| formula | symmetry | method | calculated direct gap E$_{g}$^dir [eV] | observed |
|---|---|---|---|---|
| CdSrGeS$_{4}$ | Ama2 | HSE06 | 3.40 | band gap 2.6 eV (powder) |
| Sn5Se2I6 | C2/m | r²SCAN+rVV10 | 1.53 | - |